Computed values

rhombohedral Re2RuRh2 (R3m, No. 160)
functional: DFT-r2SCAN
bulk modulus B: 328 GPa

monoclinic CsRhO2 (C2/m, No. 12)
functional: r2SCAN+rVV10
theoretical density: 4.89 g cm⁻³
E_coh per atom: 4.21 eV/atom
density of states at the Fermi level: 0.063 per eV per atom

orthorhombic Al(SO4)F (Pna21, No. 33)
functional: DFT-HSE06
calculated VBM–CBM gap: 8.5 eV

MgCoO3 (P-1)
functional: r2SCAN+U
enthalpy of formation: -1.8 eV/atom

rhombohedral Cs2Ba(CO3)2 (R-3m, No. 166)
functional: r2SCAN+rVV10
cell volume per atom: 18 Å³ per atom

tetragonal Mn5SiB2 (I4/mcm, No. 140)
functional: DFT-r2SCAN
theoretical density: 6.65 g cm⁻³
E_coh per atom: 4.50 eV/atom
density of states at the Fermi level: 0.52 per eV per atom

orthorhombic LaZn4 (Cmcm, No. 63)
functional: DFT-PBE
bulk modulus B: 66 GPa

Co2B2O5 (P-1)
functional: r2SCAN+U
calculated VBM–CBM gap: 3.4 eV

monoclinic CuTaS3 (P21/m, No. 11)
functional: DFT-HSE06
calculated VBM–CBM gap: 1.1 eV
observed: CuTaS3 (Pnma): band gap 1.24 eV (photoluminescence)

monoclinic MnRuBr5 (C2/m, No. 12)
functional: r2SCAN+U+rVV10
net magnetization: 0.6 Bohr magnetons per atom

rhombohedral phosphoryl fluoride (R3m, No. 160)
functional: DFT-PBE
enthalpy of formation: -2.4 eV/atom

KNaCrO4 (P3m1)
functional: DFT-r2SCAN
enthalpy of formation: -2.1 eV/atom